| formula | symmetry | system | measured | theory | remark | EA [eV] |
|---|---|---|---|---|---|---|
| AgInSTe | Cc | (010) face, 4.3 Å film | - | MS1 | - | 3.71 |
| ordered Rb0.5Li0.5Br | P4/nmm | (001) face, 9.6 Å film | - | HSE06 hybrid DFT | - | 1.42 |
| K2TlPO4 | Imm2 | (100) surface, 11.3 Å film | - | HISS | - | 1.00 |
| Mg2C3 (magnesium sesquicarbide) | Pnnm | (100) face, 15.8 Å film | - | r²SCAN+D4 | - | 3.24 |
| AgAlS2 (silver aluminum sulfide) | R-3m | (11-20) face, 12.3 Å film | - | GGA-PBEsol | - | 4.19 |
| CaMnF6 | C2/m | (010) surface, 8.6 Å film | - | HSE06 hybrid DFT | - | 5.94 |
| PdSeO3 (palladium selenite) | - | atomically thin sheet | - | r2SCAN meta-GGA | - | 4.35 |
| Ga2Al3P4As | Imm2 | (010) face, 5.8 Å film | - | GGA-PBEsol | - | 5.20 |
| SrPdTe | P-6m2 | (11-20) face, 9.2 Å film | - | MVS | - | 2.76 |
| zincblende cadmium selenide | - | (110) face, 6.5 Å film | CdSe (hexagonal, P63mc): electron affinity = 4.95 eV | r²SCAN+rVV10 | - | 4.06 |
| scheelite-type europium(II) molybdate | - | (001) face, 5.8 Å film | - | r2SCAN meta-GGA | - | 3.43 |
| epsilon-indium monoselenide | - | atomically thin sheet, 3 layers | InSe (layered, R3m): electron affinity = 4.45 eV (few layers) | HSE06@PBE | - | 4.42 |
| InTaO4 | Cmmm | (100) surface, 16.9 Å film | - | r2SCAN meta-GGA | - | 6.09 |
| FrLiMgTe2 | I-4m2 | (100) face, 11.5 Å film | - | r²SCAN+D3(BJ)-ATM | doubtful: the cells may differ in a second way, such as a distortion that only some of them made, so their differences needn't come from the stated change | 2.58 |
| ordered Ge0.4Si0.6 | C2/c | (001) face, 12.4 Å film, hydrogen-capped | - | r2SCAN meta-GGA | - | 3.48 |
| In4AlN3P2 | R3m | (11-20) face, 5.5 Å film | - | HISS+SOC | doubtful: this k-mesh is coarse for a metal | 4.10 |
| HgTl4S2 | P-1 | (100) face, 3.9 Å film | - | HSE06 hybrid DFT | - | 2.75 |
| Ba3Lu2O6 | I4/mmm | (101) face, 12.6 Å film | - | EV93 | - | 1.43 |
| ordered Sn0.5Ge0.5O2 | Pmmm | (001) face, 9.8 Å film | - | GGA-PBEsol | - | 5.87 |
| LiCaAs | - | film with its surfaces parallel to the (001) planes, about 8 Å thick | - | HSE06 hybrid DFT | - | 1.69 |
| ZrI2 (zirconium diiodide) | - | atomically thin sheet | - | HSE06 hybrid DFT | - | 3.54 |
| Ca2NF | Fd-3m | (001) surface, 7.4 Å film | - | N12 | - | 1.34 |
| LuScS2Br2 | - | neutral Lu on the Sc site in a sheet, 36-atom cell | - | HISS | - | 3.88 |
| LuScO3 (lutetium scandate) | Pnma | (100) face, 5.6 Å film | - | HSE06 hybrid DFT | - | 2.37 |
| Pb4CdSTe4 | R-3m | (11-20) face, 6.6 Å film | - | r²SCAN+rVV10 | - | 4.30 |
| LiCl (lithium chloride) | P6_3/mmc | (11-20) face, 10.6 Å film | - | PBEsol+D3(BJ) | - | 1.94 |
| antipolar orthorhombic hafnium oxide | - | (010) face, 15.0 Å film | HfO2 (phase not stated): electron affinity = 2.7 eV | GGA-PBEsol | - | 3.32 |
| Ruddlesden-Popper Sr3Fe2O6 | - | (101) face, 3.7 Å film | - | r2SCAN meta-GGA | not the ground state | 2.75 |
| BaCuBiTe3 | P2_1/m | (010) face, 13.2 Å film | - | r2SCAN meta-GGA | - | 3.49 |
| Pb2FeBiO6 | C2/m | (010) face, 11.3 Å film | - | HSE06 hybrid DFT | not the ground state | 4.92 |
| K2LiGaAs2 | Cmce | (110) surface, 14.4 Å film | - | r²SCAN+rVV10+SOC | - | 2.25 |
| Sn2Ge3S2Se3 | Cm | (010) face, 4.0 Å film | - | TM | - | 3.77 |